Simulation summary

DFT-HSE06 predicts that wurtz-stannite CdAg2GeS4 has a theoretical least direct gap of 1.77 eV, a theoretical band gap with spin-orbit coupling of 1.77 eV, a density of 4.72 g/cm³ and an energy above competing phases of -12 meV/atom. Measurements on it find a density of 4.8334 g/cm³ (orthorhombic, Pmn2_1, X-ray density). Measurements on CdAg2GeS4 (orthorhombic, Pna2_1, Pna21) find a band gap of 2.32 eV. Measurements on CdAg2GeS4 (Pna21) find a band gap of 2.32 eV (UV/vis/NIR diffuse reflectance).

r²SCAN+rVV10 predicts that SnAgY in P63mc has a volume of 23 Å³/atom.

DFT-r2SCAN predicts that TiZr2N(0001) surface in P63/mmc has a surface energy of 1.8 J/m2.

QSGW gives CdSiN2 in Pna21 a theoretical band gap of 3.8 eV.

DFT-r2SCAN predicts that Ba2B2O5 in P21/c has a net moment of 0.0 μB/atom.

r²SCAN+rVV10 gives InAu2AgSb2 in Cmcm a theoretical band gap of 0.0 eV.

DFT-HSE06 predicts that Li2CdTiO4 in P4122 has a theoretical least direct gap of 4.57 eV.

r²SCAN+rVV10 predicts that Sr2SiS4 in P21 has a theoretical band gap of 3.4 eV. Experiment gives Sr2SiS4 (P21/m) an optical gap of 4.35 eV (roughly, the onset of absorption, at an unstated temperature, by diffuse reflectance, on a powder).

DFT-r2SCAN gives Co2MnAl in P4/mmm a largest atomic moment of 3.17 μB, a magnetisation of 0.00 T, a size of the spin polarisation at Fermi level of 0.00 % and a lead of parallel spins over the best other order of -24 meV per magnetic atom. When Co2MnAl (Fm-3m) is measured, the saturation magnetisation is 0.988 T (bulk).

r²SCAN+rVV10 predicts that Pt3Zr3Sb4 in I-43d has an energy of formation of -0.9 eV/atom.

DFT-r2SCAN predicts that ScGd3O6 in Ia-3 has a bulk modulus of 146 GPa.

DFT-r2SCAN gives the (001) surface of Na4OBr2 in I4/mmm an ionization energy of 4.3 eV.

DFT-r2SCAN predicts that Ag3Mg2Ba in Cmcm has a density of 5.62 g/cm³, an energy above competing phases of 24 meV/atom, a cohesive energy of 2.56 eV/atom and a states at Fermi level of 0.49 per eV per atom.

DFT-HSE06 gives Ca2K2Si2O7 in P-31m a theoretical band gap of 6.7 eV.

TDDFT on the F centre (PBE0, in an embedded cluster) gives LiNa2Cl3 in P-3m1 a mean energy of the F centre's absorption band by TDDFT of 3.19 eV, a photon energy of the lowest part of the F centre's band by TDDFT of 3.04 eV and a splitting of the F centre's band by TDDFT of 0.23 eV.

DFT-HSE06 predicts that a neutral V_O center in reidite (zirconium orthosilicate) in I41/a has a change of the net moment by a vacancy of 0.00 μB.

the study of a defect (r²SCAN, against HSE06's band edges) predicts that interstitial Mg in Cu10Hg3Zn2Sn5S20 in C2 has a defect's formation energy in mid-gap, under the growth that favours it of 2.29 eV and an interstitial's formation energy in mid-gap, from its element of -0.80 eV.

DFT-r2SCAN gives GaCsO2 in Fd-3m a shear modulus of 34 GPa and a Young's modulus of 91 GPa.

DFT-r2SCAN gives PbRbAsO4 in P21/m a bulk modulus of 17 GPa.

r²SCAN+rVV10 predicts that Al6NbZr in P4/mmm has a density of 4.35 g/cm³, an energy above competing phases of 22 meV/atom, a cohesive energy of 4.88 eV/atom and a states at Fermi level of 0.22 per eV per atom.

DFT-r2SCAN gives a neutral V_N center in TiHf4N4 in I4/m (N-rich) a defect formation energy of 3.8 eV.

DFT-r2SCAN predicts that the (310) surface of Ag3Sn3Ge2P6 in I-43m (remark: perhaps lowered by a distortion) has a surface energy of 0.8 J/m2.

DFT (LDA) predicts that VTa11N12 in R32 has a net moment of 0.0 μB/atom.

DFT-HSE06 predicts that CdMg3Te4 in P-4m2 has a theoretical least direct gap of 2.77 eV and a theoretical band gap with spin-orbit coupling of 2.49 eV. In the lab, CdMg3Te4 (alloy, F-43m) shows a band gap of 2.8 eV (film).